First-principles data

compound	space group	system	lab value	theory	remark	result
O8 Sc4 Sn1	No. 12	cell parameters taken from Ga4SnO8	-	B3LYP	-	calculated smallest direct gap 6.203 eV
O3 Sr2 Zn1	No. 62	+1% equibiaxial strain in (100)	-	PBE0	-	calculated smallest direct gap 4.941 eV
Au1 K3 S1 Se1	No. 161	-	-	TPSSh	-	calculated smallest direct gap 3.324 eV
Hg1 Mg3 S4	No. 215	1 GPa	-	GAM	-	calculated smallest direct gap 2.254 eV
Pb1 Pt1 Zr1	No. 216	-	-	GLLB-SC	-	calculated smallest direct gap 1.603 eV
Al3 As1 In1 P2 Sb1	No. 38	-	-	rVV10	doubtful: the gap is so narrow that the bands may be crossed or inverted	calculated smallest direct gap 0.076 eV
wurtzite CdS	-	+1.5% equibiaxial strain in (11-20), other strain components zero	unstrained CdS (P63mc): band gap = 2.5 eV	B3PW91	-	calculated smallest direct gap 2.194 eV
stannite Cu2CdSiTe4	No. 121	-	-	SCAN	-	calculated smallest direct gap 0.651 eV
In2 N6 Sc3 Y1	No. 156	+1.5% equibiaxial strain in (10-10)	-	DFT (PBEsol)	-	calculated smallest direct gap 0.858 eV
Mg1 Se1 Te2 Zn2	No. 156	-	-	hybrid DFT (HSE06)	-	calculated smallest direct gap 1.547 eV
zinc-blende ZnS	-	uniaxially strained by +1% along [110]	unstrained ZnS (sphalerite, F-43m): band gap = 3.6 eV (at Γ)	DFT (r2SCAN)	-	calculated smallest direct gap 2.673 eV
cinnabar-phase CdTe	-	uniaxially strained by -0.5% along [1-100]	unstrained CdTe (F-43m): band gap = 1.56 eV (0 K)	DFT (r2SCAN)	-	calculated smallest direct gap 0.748 eV
S1 Se1 Zn2	No. 122	+0.5% equibiaxial strain in (110)	-	hybrid DFT (HSE06)	-	calculated smallest direct gap 2.728 eV; energy relative to the unstrained cell 0.436 meV/atom; mean in-plane stress, positive in tension 0.646 GPa
Ba1 Cu2 Se2 Si1 Te2	No. 5	-	-	TASK	-	calculated smallest direct gap 1.860 eV
Cs1 Mg4 Sb3	No. 123	2 GPa	-	GW (G0W0@HSE06)	-	calculated smallest direct gap 1.605 eV
β-cristobalite-type GeO2	No. 122	+2% equibiaxial strain in (001)	unstrained GeO2 (rutile, P42/mnm): band gap = 4.6 eV (single crystal, spectroscopic ellipsometry)	GW (G0W0@r2SCAN)	-	calculated smallest direct gap 7.138 eV